{"formula": "Ga₃AlSbAs₃", "sg": "No. 38", "xc": "MACE-MPA-0 (machine-learned potential)", "K0 [GPa]": 57}
{"formula": "Rb₂NaLiCu₂As₂", "sg": "No. 6", "xc": "HSE06", "directionally averaged hole effective mass (harmonic mean) [m_0]": 1.444, "alloy formation enthalpy from the P21/m parent compounds RbNaCuAs and RbLiCuAs [meV per atom]": 15.60}
{"formula": "YMnGeO₅", "sg": "No. 2", "xc": "HSE06", "lattice parameter a [Å]": 5.501, "length of lattice vector b [Å]": 5.685, "unit-cell parameter c [Å]": 6.861}
{"formula": "ZrTiSe₃Te", "sg": "No. 6", "case": "neutral Te-on-Se antisite defect (Te_Se) (site 4 of 6), 24-atom cell, from the pure elements", "xc": "r2SCAN+D3(BJ)", "formation energy E_f [eV]": 0.80}
{"formula": "In4NPAs2", "sg": "Pm", "case": "O substituting for P, 1 in 4", "xc": "HSE06", "computed ε(lowest unoccupied) − ε(highest occupied) [eV]": 0.000}
{"formula": "CoNi₂Zn", "sg": "No. 139", "xc": "r2SCAN+rVV10", "magnetic moment per atom [Bohr magnetons per atom]": 0.70}
{"formula": "MgY₂S₃", "case": "(100) thin film, about 8 Å thick ({110} on the underlying cubic axes), with Sc for the outermost Y", "xc": "HSE06", "computed VBM–CBM gap [eV]": 0.00}
{"formula": "CsCl-type LaAg", "case": "(1 1 0) facet, 15.9 Å film", "xc": "r2SCAN", "avg. NN distance rNN [Å]": 3.172, "distance between the top and bottom atomic planes of the slab [Å]": 13.62, "minimum nearest-neighbour distance [Å]": 3.144}
{"formula": "Y₄SiGeS₂", "sg": "No. 119", "case": "(1 0 0) facet, 5.6 Å film", "xc": "HSE06", "remark": "doubtful: it includes the strain energy of another functional's geometry", "γ_surf [J/m^2]": 0.74}
{"formula": "Ag₆Al", "sg": "No. 12", "xc": "MACE-MPA-0 (machine-learned potential)", "K0 [GPa]": 83}
{"formula": "MgCd₇Se₆Te₂", "sg": "No. 5", "case": "neutral Cd-on-Te antisite defect (Cd_Te), 32-atom cell", "xc": "GW (G0W0@r2SCAN)", "computed largest gap near EF [eV]": 1.376, "computed ε(lowest unoccupied) − ε(highest occupied) [eV]": 1.376}
{"formula": "Ta4Mo3", "sg": "R-3m", "case": "neutral Ta-on-Mo antisite (next to 1 Mo and 7 Ta), 28-atom cell", "xc": "r2SCAN", "mean radial displacement of the defect's first coordination shell (positive outward) [Å]": 0.036, "maximum host-atom displacement [Å]": 0.045}
{"formula": "VSn₄Se₁₀", "sg": "No. 12", "case": "atomically thin sheet, 2 layers", "xc": "WC", "remark": "doubtful: the cells may differ in a second way, such as a distortion that only some of them made, so their differences needn't come from the stated change", "work function φ [eV]": 5.41}
{"formula": "inverse Heusler Mn2CoGe", "sg": "F-43m", "case": "Mg substituting for Mn (next to 4 Ge and 4 Mn), 25% Mg", "xc": "PBEsol", "remark": "doubtful", "near-Fermi-level density of states (DOS, window half-width ≈ 0.4 eV) [states/eV per atom]": 0.583, "near-EF spin polarization [%]": 40.10, "total spin moment per cell [Bohr magnetons]": 7.093, "max. atomic spin moment ms [Bohr magnetons]": 2.984}
{"formula": "LiSrP", "sg": "P63/mmc", "case": "neutral P vacancy, 24-atom cell", "xc": "r2SCAN", "mean radial displacement of the defect's first coordination shell (positive outward) [Å]": 0.018, "maximum host-atom displacement [Å]": 0.066}
{"formula": "Be₃Zn₃SeTe₅", "sg": "No. 156", "xc": "GW (G0W0@r2SCAN)", "computed largest gap near EF [eV]": 2.225, "computed ε(lowest unoccupied) − ε(highest occupied) [eV]": 2.225}
{"formula": "B2 OsAl", "xc": "r2SCAN", "near-Fermi-level density of states (DOS, window half-width ≈ 0.2 eV) [states/eV per atom]": 0.614, "average Fermi velocity [10⁵ m/s]": 7.304}
{"formula": "Fe2CoPtNi8", "sg": "P2/m", "case": "Mo substituting for Fe, 1 in 4", "xc": "PBEsol", "lattice parameter a [Å]": 5.027, "length of lattice vector b [Å]": 3.510, "unit-cell parameter c [Å]": 7.928, "⟨dNN⟩ (dopant site, 12-fold coordination) [Å]": 2.501, "change in cell volume per atom [%]": 1.125}
{"formula": "Y₄AuCu₂Zn", "sg": "No. 166", "xc": "r2SCAN+SOC", "near-Fermi-level density of states (DOS, window half-width ≈ 0.4 eV) [states/eV per atom]": 0.633}
{"formula": "NbReS₂Te₂", "sg": "No. 44", "xc": "r2SCAN", "near-Fermi-level density of states (DOS, window half-width ≈ 0.4 eV) [states/eV per atom]": 0.497}
{"formula": "wurtzite-stannite MgCu₂SiS₄", "case": "Cu-site Cd (Cd_Cu), 1 in 8", "xc": "r2SCAN+rVV10+SOC", "ΔE_sub [eV]": 1.72}
{"formula": "KSnBr₃ (potassium tin tribromide)", "sg": "No. 63", "case": "(1 0 0) facet, 4.3 Å film", "xc": "HISS", "electron affinity χ [eV]": 2.33}
{"formula": "SrNiGe₂", "sg": "No. 65", "case": "(1 0 0) facet, 6.2 Å film", "xc": "HSE06", "work function φ [eV]": 3.74}
{"formula": "W₃GeSi₅", "sg": "No. 42", "case": "Si-site Bi (Bi_Si) (next to 1 Ge, 4 Si and 5 W), 1 in 15", "xc": "HSE06", "remark": "doubtful: it includes the strain energy of another functional's geometry", "ΔE_sub [eV]": 4.40}
{"formula": "MgLaPd₂Al", "sg": "No. 129", "case": "(1 0 0) facet, 12.8 Å film", "xc": "MVS", "near-Fermi-level density of states (DOS, window half-width ≈ 0.2 eV) [states/eV per atom]": 0.628}
{"formula": "V₃Au₂", "sg": "No. 139", "case": "(1 1 0) facet, 8.6 Å film", "xc": "HISS", "near-Fermi-level density of states (DOS, window half-width ≈ 0.2 eV) [states/eV per atom]": 0.619}
{"formula": "MgZn₂HgSeTe₃", "sg": "No. 6", "xc": "r2SCAN", "conduction-band effective mass [m_0]": 0.12}
{"formula": "Mg3Y3CuZnGa", "sg": "P3", "case": "neutral Ga interstitial, 27-atom cell, from the pure elements", "xc": "PET-OMAD-S (machine-learned potential)", "formation energy E_f [eV]": 0.25}
{"formula": "MgPrGa", "sg": "No. 189", "xc": "HSE06", "near-Fermi-level density of states (DOS, window half-width ≈ 0.2 eV) [states/eV per atom]": 0.128, "near-EF spin polarization [%]": 16.45, "max. atomic spin moment ms [Bohr magnetons]": 2.016}
{"formula": "MnNiP", "sg": "No. 129", "xc": "HSE06", "computed VBM–CBM gap [eV]": 0.00}
{"formula": "ZrSSe", "sg": "No. 62", "case": "(0 1 0) facet, 7.7 Å film", "xc": "TASK", "VBM depth below vacuum [eV]": 5.78}
{"formula": "MgTe", "sg": "F-43m", "case": "Ge substituting for Te, 1 in 16", "xc": "r2SCAN+D3(BJ)", "computed largest gap near EF [eV]": 1.944, "computed ε(lowest unoccupied) − ε(highest occupied) [eV]": 0.000, "experimental value": "undoped MgTe (F-43m): band gap = 3.5 eV (quoted in the Experimental column of Table 1)"}